Q: What does SevenNet-l3i5+D3(BJ) (machine-learned potential) give for Al1 As1 In2 Sb2 [P3m1, No. 156]?
A: The volume is 30.9 A^3/atom.

Task: estimate the PBE result for As2 Fe4 Tb1 [P4_2/mnm, No. 136].
Answer: volume 14.5 A^3/atom

Q: What does spline MEAM (force field) give for open-framework Si (Si24) [Cmcm, No. 63] (ε_biax = -0.75% in the (001) plane)?
A: The volume is 20.9 A^3/atom.
In the lab, unstrained Si (Fd-3m) shows a volume of 20.02 Å³/atom (diffraction).

Q: What does PBE give for Co1 Ni2 Sn1 [F-43m, No. 216] (remark: not the ground state)?
A: The volume is 13.1 A^3/atom.

Q: What does PBEsol give for C1 N3 Ti4 [Pmmm, No. 47] (P = 6 GPa)?
A: The volume is 9.2 A^3/atom.

Task: estimate the PET-OMAD-S (machine-learned potential) result for Sn2GePb2 [Imm2].
Answer: volume 34.8 A^3/atom

Q: What does PBEsol give for diaspore (HAlO2) [Pnma, No. 62]?
A: The volume is 7.3 A^3/atom.
In the lab, HAlO2 (Pnma) shows a volume of 7.37 Å³/atom (diffraction).

Task: estimate the PET-OMAD-S (machine-learned potential) result for Al1 Ga1 In2 N4 [P3m1, No. 156] (ordering with P3m1 symmetry, 40% of pairs unlike).
Answer: volume 13.2 A^3/atom